DFT results

compound & symmetry & system & theory & remark & theoretical Eg [eV] & experiment \\
\hline
Ba2SnS4 & P2_1/c, No. 14 & - & DD-r²SCANH with spin-orbit coupling & - & 3.64 & - \\
SrV2O5 & Pmmn, No. 59 & - & DFT-HSE06 & - & 3.22 & - \\
KInTe2 & I4/mcm, No. 140 & - & DFT-r2SCAN & - & 1.36 & - \\
scheelite-type YVO4 & - & - & B3LYP & - & 4.72 & YVO4 (I41/amd): band gap = 3.5 eV \\
As2SO6 & P2_12_12, No. 18 & - & DFT-HSE06 & - & 5.79 & - \\
Cr2Ta2O11 & R-3m, No. 166 & - & DFT-HSE06 & - & 3.18 & - \\
defect chalcopyrite CdGa2Se4 & - & - & DD-r²SCANH with spin-orbit coupling & - & 2.65 & band gap = 2.43 eV \\
TaON & C2/m, No. 12 & start: r²SCAN & GW (G₀W₀@r²SCAN) & - & 3.50 & optical gap = 2.15 eV (roughly, at an unstated temperature) \\
TmAgTe2 & P3m1, No. 156 & - & r²SCAN+rVV10 & 4f levels left out & 1.35 & - \\
K5BaNbAs4 & Cc, No. 9 & - & DFT-HSE06 & - & 1.72 & - \\
SrCrF4 & I4/mcm, No. 140 & - & DFT-HSE06 & - & 4.31 & - \\
LuAlO3 perovskite & - & - & G0W0 with spin-orbit coupling & - & 8.66 & - \\
TlCu2TaS4 & Ama2, No. 40 & - & DD-r²SCANH with spin-orbit coupling & - & 2.79 & - \\
Nb5Bi & C2/m, No. 12 & - & DFT-r2SCAN & - & 0.00 & - \\
Sr2Zn3(PO4)2(TeO3)2 & P2_1/c, No. 14 & - & DFT-HSE06 & - & 5.35 & - \\
cadmoindite (CdIn2S4) & - & - & DFT-HSE06 & - & 2.21 & band gap = 2.28 eV (spinel, 300 K, indirect, allowed, optical) \\